{"compound": "AlKTe₂", "space_group": "I4/mcm", "method": "r2SCAN+rVV10", "volume per atom [Å3/atom]": 32}
{"compound": "LaIrSbO", "space_group": "P4/nmm", "method": "r2SCAN meta-GGA", "volume per atom [Å3/atom]": 20}
{"compound": "Sn₃Th₅", "space_group": "P6₃/mcm", "method": "r2SCAN meta-GGA", "volume per atom [Å3/atom]": 31, "expt.": "volume 30.53 Å³/atom (diffraction)"}
{"compound": "AsBeGaTe", "space_group": "R3m", "method": "r2SCAN meta-GGA", "volume per atom [Å3/atom]": 23}
{"compound": "CuHgSbSe₂Te", "space_group": "Cmc2₁", "method": "r2SCAN+rVV10", "volume per atom [Å3/atom]": 27}
{"compound": "Ba2Sr2Zr5O14", "space_group": "Cmmm", "method": "r2SCAN meta-GGA", "volume per atom [Å3/atom]": 14}
{"compound": "N₂O₂Si₂V", "space_group": "P3̄m1", "method": "r2SCAN+rVV10", "volume per atom [Å3/atom]": 10}
{"compound": "BiCaClO₂", "space_group": "P2₁/m", "method": "r2SCAN+U", "volume per atom [Å3/atom]": 20}